{"compound": "tetragonal Au1 Pd12 Sn3", "space_group": "#123", "method": "SOGGA", "density of states within about 0.4 eV of the Fermi level [states/eV per atom]": 0.726}
{"compound": "triclinic C6H4F8N2O6", "space_group": "#2", "system": "(100) plane strained biaxially by -0.8%", "method": "GW (G₀W₀@HSE06)", "calculated smallest direct gap [eV]": 9.658}
{"compound": "orthorhombic Au1 In2 Ni2 Sn1", "space_group": "#65", "method": "PET-OMat-S (machine-learned potential)", "shear modulus (Hill average) [GPa]": 31.77, "Young's modulus (Hill average) [GPa]": 85.54, "Poisson's ratio (Hill average)": 0.346, "longitudinal speed of sound in a polycrystal [km/s]": 3.769, "transverse speed of sound in a polycrystal [km/s]": 1.828, "elastic Debye temperature [K]": 228.1}
{"compound": "tetragonal Ca1 Cr1 Ge2 Ir1", "space_group": "#119", "method": "DFT (LDA)", "calculated band gap [eV]": 0.0}
{"compound": "triclinic C5H4N2O3S2", "space_group": "#2", "method": "rVV10", "energy of formation [eV/atom]": -0.5}
{"compound": "rhombohedral Co1 F6 Ga1", "space_group": "#148", "system": "pressure: 7.5 GPa", "method": "DFT-PBEsol", "volume [Å³/atom]": 10}
{"compound": "hexagonal Ba4 Cu1 Pd1 Zn2", "space_group": "#187", "method": "BEEF-vdW", "energy of formation [eV/atom]": -0.3}
{"compound": "SrCa3Ir2Ag2N2", "space_group": "Pmna", "method": "hybrid DFT (HSE06)", "calculated band gap [eV]": 0.0}
{"compound": "trigonal Au1 In3 Sc2", "space_group": "#156", "method": "DFT (LDA)", "density of states within about 0.2 eV of the Fermi level [states/eV per atom]": 0.288}
{"compound": "trigonal As2 Cu2 La1", "space_group": "#164", "method": "DFT (r2SCAN)", "energy of formation [eV/atom]": -0.7}
{"compound": "IrCo3Ni3", "space_group": "R3m", "method": "BEEF-vdW", "remark": "doubtful: it includes the strain energy of another functional's geometry", "energy of formation [eV/atom]": 0.1}
{"compound": "alpha-Sn", "space_group": "Fd-3m", "system": "+1.5% shear strain between [001] and [110]", "method": "DFT-PBEsol", "calculated band gap [eV]": 0.0, "observed": "unstrained Sn (α, Fd-3m): band gap = 0.0 eV (0 K)"}
{"compound": "Ru4PtCu3Al8", "space_group": "Amm2", "method": "optPBE-vdW", "density of states within about 0.4 eV of the Fermi level [states/eV per atom]": 0.324}
{"compound": "monoclinic Mg1 O6 Sb2", "space_group": "#12", "method": "CHGNet 0.3.0+D3(BJ) (machine-learned potential)", "shear modulus (Hill average) [GPa]": 45.90, "Young's modulus (Hill average) [GPa]": 120.5, "Poisson's ratio (Hill average)": 0.313, "longitudinal speed of sound in a polycrystal [km/s]": 5.605, "transverse speed of sound in a polycrystal [km/s]": 2.926, "elastic Debye temperature [K]": 419.7}
{"compound": "Zr3TiO8", "space_group": "P-43m", "system": "at 7.5 GPa", "method": "DFT-PBEsol", "hole mass (harmonic mean over directions) [m_e]": 2.194}
{"compound": "triclinic C10H2CuF12O4", "space_group": "#2", "method": "HSE06+D3(BJ)", "largest spin moment on one atom [μB]": 0.718}
{"compound": "NbS2", "space_group": "R-3m", "system": "-3% uniaxial strain along [11-20], other dimensions held", "method": "GFN1-xTB (tight binding)", "calculated band gap [eV]": 0.0, "observed": "unstrained NbS2 (P63/mmc): band gap = 0 eV (a metal, no gap)"}
{"compound": "monoclinic Cs2 H2 Te1", "space_group": "#15", "method": "sX-LDA", "calculated smallest direct gap [eV]": 3.121}
{"compound": "RuTi3Al4", "space_group": "P4/mmm", "method": "BLYP", "density of states within about 0.2 eV of the Fermi level [states/eV per atom]": 0.904}
{"compound": "orthorhombic Au4 Hf1 Sc1 Si2", "space_group": "#38", "system": "(001) plane strained biaxially by -0.8%", "method": "HSE12s+SOC", "density of states within about 0.2 eV of the Fermi level [states/eV per atom]": 0.220}
{"compound": "tetragonal N1 Ru2 Zr1", "space_group": "#129", "system": "with the lattice vectors of ZrNb2N", "method": "DFT-PBEsol", "density of states within about 0.2 eV of the Fermi level [states/eV per atom]": 1.034, "spin polarisation near the Fermi level [%]": 25.92, "largest spin moment on one atom [μB]": 0.436}
{"compound": "orthorhombic Co3 Mo2 Rh3", "space_group": "#38", "method": "PET-OMat-S (machine-learned potential)", "volume [Å³/atom]": 13}
{"compound": "tetragonal Ag2 Pd3", "space_group": "#123", "system": "(001) plane strained biaxially by +1%", "method": "DFT-PBEsol", "volume [Å³/atom]": 15}
{"compound": "rhombohedral Ga2 N7 Sc3 Y2", "space_group": "#160", "method": "DFT (r2SCAN)", "lattice constant a [Å]": 3.237, "lattice constant c [Å]": 54.43, "density [g/cm³]": 5.549, "mean distance to the nearest neighbour [Å]": 2.252, "shortest distance from Y to its first shell of neighbours [Å]": 2.349, "longest distance from Y to its first shell of neighbours [Å]": 2.375}